DFT results

formula	symmetry	system	method	remark	result	experimental value
KVO3·H2O	Pna21	-	DFT (r2SCAN)	-	energy of formation -2.0 eV per atom	-
Zr19N20	P21/m	-	DFT (r2SCAN)	-	energy of formation -1.9 eV per atom	-
NiPt3Si4	P21/m	(001) face, spin-paired calculation	DFT (r2SCAN)	-	work function 5.0 eV	-
Co2Pt3Cd	P4/mmm	-	DFT (r2SCAN)	-	density 15.53 g/cm³; energy above competing phases 42 meV/atom; cohesive energy 4.78 eV/atom; states at Fermi level 0.65 per eV per atom	-
C3In2Zr4	P-3m1	-	r2SCAN+rVV10	-	cohesive energy 6.60 eV/atom; states at Fermi level 0.454 per eV per atom	-
B10FeLa2	Pbam	(100) face	DFT (r2SCAN)	-	surface energy 2.5 J/m²	-
S5Si2Sn	P41212	-	r2SCAN+rVV10	-	net moment 0.0 μB per atom	-
La4O21PbRb3Ta5	Pm	-	DFT-PBEsol	-	energy of formation -2.9 eV per atom	-
AlB4HN4O6Si2	P-1	-	r2SCAN+rVV10	no self-trapped carrier was found	hole self-trapping energy 0.00 eV	-
CuP3Si2	Cc	-	hybrid DFT (HSE06)	-	calculated least direct gap 0.98 eV	-
hafnium pyrovanadate	Pmmn	-	r2SCAN+U	-	energy of formation -2.8 eV per atom	-
Ba2N8Zr5	Cm	-	DFT (r2SCAN)	-	density 5.99 g/cm³; energy above competing phases 74 meV/atom; cohesive energy 6.30 eV/atom	-
BiCaIMg	P-3m1	gap: HSE06, wavelength: 589, thickness: 500	an independent-particle absorption spectrum (r2SCAN+rVV10, shifted to HSE06's gap)	-	calculated height of the onset of absorption above the band gap 0.36 eV; refractive index at 589 nm 3.11; birefringence at 589 nm 0.211	-
molybdenum trioxide-II	-	-	hybrid DFT (HSE06)	-	calculated least direct gap 4.04 eV; calculated band gap with spin-orbit coupling 3.06 eV	MoO3 (orthorhombic alpha-MoO3, Pnma): smallest direct gap 3.2 eV (nanostructure, diffuse reflectance spectroscopy), band gap 3.2 eV
LaY3Al4O12	Pm	-	DFT (r2SCAN)	-	bulk modulus 203 GPa	-
Na4O(SO4)	P21	-	r2SCAN+rVV10	-	volume 14 Å³ per atom	-
AgCrK7O48Te7V8	P3	-	DFT (r2SCAN)	-	net moment 0.0 μB per atom	-
Al2Mg10P44Si21Zn11	C2	-	LAK	-	energy of formation -0.5 eV per atom	-
CuGeNTh	P4/nmm	-	DFT (r2SCAN)	-	density 8.98 g/cm³; energy above competing phases -19 meV/atom; cohesive energy 5.63 eV/atom; states at Fermi level 0.29 per eV per atom	-
AgO3Te	P21/c	-	DFT (r2SCAN)	-	bulk modulus 59 GPa	-
Pt2CuAg	R-3m	-	DFT (r2SCAN)	-	net moment 0.0 μB per atom	-
Ga2O7Sc2Zn	P63mc	-	hybrid DFT (HSE06)	-	bulk modulus in HSE06 192 GPa; shear modulus in HSE06 80 GPa; Young's modulus in HSE06 212 GPa	-
Ge23Sn8TcTe32	Cm	-	r2SCAN+rVV10	-	density 6.17 g/cm³; energy above competing phases 75 meV/atom; cohesive energy 3.31 eV/atom; states at Fermi level 0.00 per eV per atom	-
K4Ba8SbAs3O4	Pmm2	-	r2SCAN+rVV10	-	volume 29 Å³ per atom	-
B2FeHfO6	P-1	-	r2SCAN+U	the magnetic order is undecided	largest atomic moment 3.52 μB; magnetisation 0.00 T; lead of parallel spins over the best other order 0.0 meV per magnetic atom	-
BeHg2Te4Zn	I-42m	face: (0 0 1)	DFT (r2SCAN)	-	mean surface energy of the equilibrium shape 0.23 J/m²; share of the equilibrium shape on its main form of face 69 %; flatness of the equilibrium shape 1.1; elongation of the equilibrium shape 1; sphericity of the equilibrium shape 0.91; formation energy of a 5 nm particle -0.275 eV per atom	-
Ag10Ru(PO4)4F	C2	-	DFT (r2SCAN)	-	volume 14 Å³ per atom	-
NaRhS2	R-3m	-	DFT (r2SCAN)	-	calculated band gap 1.2 eV	-
Fe3Ga2	P4/mmm	-	DFT (r2SCAN)	-	shear modulus 71 GPa; Young's modulus 184 GPa	-
CoMnSi2	P21	(100) face	DFT (r2SCAN)	-	work function 4.7 eV	-
AsGeO7Sb	P-1	-	r2SCAN+rVV10	-	electrons' distance to the next band at their edge 2.59 eV; holes' least distance to the next band, among the states near their edge 0.19 eV; hole mass in the lightest direction 17.13 mₑ; distance from the holes' edge to the other spin's 0.00 eV; holes' distance to the next band at their edge 0.38 eV	-
Hf4N5Zr2	C2/m	single copper impurity atom	DFT (r2SCAN)	-	heat of solution of Cu 1.61 eV; heat of solution of Cu at saturation 2.06 eV; change of volume by one atom of Cu 12.1 Å³; excess of the heat at saturation over that from the element 0.45 eV	-